Computed values

Task: estimate the HSE06 result for CsIn5Te8 (P2).
Answer: computed minimum vertical gap between the valence and conduction bands 1.47 eV

Task: estimate the HSE06 result for cadmium metasilicate (CdSiO3) (C2/c).
Answer: computed minimum vertical gap between the valence and conduction bands 4.64 eV
In the lab, CdSiO3 (P21/c) shows a band gap of 5.1 eV (powder, 10 K, synchrotron UV-VUV luminescence excitation edge).

Q: What does HSE06 give for CrZrV2O6 (Ibca)?
A: The computed minimum vertical gap between the valence and conduction bands is 1.21 eV.

Q: What does HSE06 give for zirconium diselenide (ZrSe2) (R-3m)?
A: The computed minimum vertical gap between the valence and conduction bands is 1.83 eV.
In the lab, ZrSe2 (P-3m1) shows a smallest direct gap of 1.61 eV.

Task: estimate the HSE06 result for α-aluminum oxyhydroxide.
Answer: computed minimum vertical gap between the valence and conduction bands 7.63 eV

Task: estimate the HSE06 result for Cs2PbSi (P-42c).
Answer: computed minimum vertical gap between the valence and conduction bands 1.34 eV, computed band-gap energy (incl. SOC) 1.19 eV, density 4.51 g cm⁻³ and signed distance to the hull of all other phases (positive above) 13 meV per atom

Task: estimate the HSE06 result for Li3La2BiTe2O12 (I4122).
Answer: computed minimum vertical gap between the valence and conduction bands 4.67 eV

Q: What does HSE06 give for Ca2HgAs2 (Cmc21)?
A: The computed minimum vertical gap between the valence and conduction bands is 0.88 eV, the density is 5.61 g cm⁻³ and the signed distance to the hull of all other phases (positive above) is -7 meV per atom.

Task: estimate the r2SCAN result for MoO3 (P63/m).
Answer: computed minimum vertical gap between the valence and conduction bands 3.32 eV
As measured, MoO3 (orthorhombic alpha-MoO3, Pnma) has a smallest direct gap of 3.2 eV (nanostructure, diffuse reflectance spectroscopy).

Task: estimate the r²SCANh result for Mo2Si2O7 (P-31m).
Answer: computed minimum vertical gap between the valence and conduction bands 2.94 eV and density 4.28 g cm⁻³

Q: What does r²SCANh give for CdZnSb3As (P41)?
A: The computed minimum vertical gap between the valence and conduction bands is 1.24 eV, the density is 5.51 g cm⁻³ and the signed distance to the hull of all other phases (positive above) is 33 meV per atom.

Q: What does HSE06 give for lithium borocarbide (LiBC) (P63/mmc)?
A: The computed minimum vertical gap between the valence and conduction bands is 1.95 eV.

Q: What does r2SCAN give for KZnGa3P4 (P3m1)?
A: The computed minimum vertical gap between the valence and conduction bands is 0.29 eV.

Task: estimate the HSE06+D3 result for Ag2BeSiTe4 (I-42m).
Answer: computed minimum vertical gap between the valence and conduction bands 1.03 eV and density 5.94 g cm⁻³

Q: What does HSE06 give for Mg3Nb6O11 (P-3m1)?
A: The computed minimum vertical gap between the valence and conduction bands is 1.69 eV.

Q: What does HSE06 give for YNb3O6 (P6322)?
A: The computed minimum vertical gap between the valence and conduction bands is 2.36 eV.

Q: What does HSE06 give for BeCd2ZnAs8 (P-1)?
A: The computed minimum vertical gap between the valence and conduction bands is 0.95 eV.

Q: What does HSE06 give for CuZn2AlTe4 (I-42m)?
A: The computed minimum vertical gap between the valence and conduction bands is 2.26 eV.

Q: What does HSE06 give for MgZnSc3SbS8 (Pmm2)?
A: The computed minimum vertical gap between the valence and conduction bands is 1.96 eV, the density is 3.27 g cm⁻³ and the signed distance to the hull of all other phases (positive above) is 37 meV per atom.

Task: estimate the HSE06 result for ZnS (Pnma).
Answer: computed minimum vertical gap between the valence and conduction bands 3.49 eV
When ZnS (β, F-43m) is measured, the band gap is 3.6 eV (0 K).

Q: What does HSE06 give for wurtzite silver iodide?
A: The computed minimum vertical gap between the valence and conduction bands is 2.53 eV.
As measured, it has a band gap of 2.8 eV (wurtzite, 300 K).

Q: What does HSE06 give for Cu2Se (P21/c)?
A: The computed minimum vertical gap between the valence and conduction bands is 1.04 eV.
As measured, Cu2Se (fluorite, Fm-3m) has a band gap of 1.2 eV (300 K, direct, uncertain).

Task: estimate the HSE06 result for BaSrMg2Zn2P4 (P21/m).
Answer: computed minimum vertical gap between the valence and conduction bands 1.48 eV

Q: What does HSE06 give for HfSe2S (P21/m)?
A: The computed minimum vertical gap between the valence and conduction bands is 0.94 eV and the computed band-gap energy (incl. SOC) is 0.70 eV.